Calculated properties

Zr2Nb2CO3 (Cmmm, orthorhombic), on the lattice of Zr2Nb2CN3 | r2SCAN | calculated band-gap energy: 0.00 eV
ZnV2O6 (C2, monoclinic), +3.6% shear strain between [010] and [001] | BLYP | calculated band-gap energy: 2.37 eV [observed: unstrained ZnV2O6 (C2/m): band gap 2.09 eV (powder, diffuse reflectance)]